DFT results

When Zn2TiGeO6 (R3) is calculated with rigid-ion Morse (force field), the lowest optical-branch frequency at the BZ center (negative for an imaginary mode) is 143.1 cm⁻¹.

We ran DFT (PBEsol) on Ca3Ag3PAs2 (P-6) (+2.4% biaxial strain in the (0001) plane, other dimensions held) and found that its calculated VBM–CBM gap is 0.0 eV.

When HfTa3C4 (Pm-3m) (at 7.5 GPa) is calculated with DFT (PBE) (remark: without LO-TO splitting), the highest Γ-point phonon frequency is 678 cm⁻¹.

When Cs2PdC2 (P-3m1) is calculated with DFT (PBEsol), the density is 4.639 g/cm^3, the avg. NN distance r_NN is 2.216 Å, the a-axis length is 5.589 Å, the length of lattice vector c is 5.243 Å and the ⟨d⟩ from the Cs site to its 3 NNs is 3.274 Å. In experiments on it, a = 5.633 Å (X-ray powder diffraction).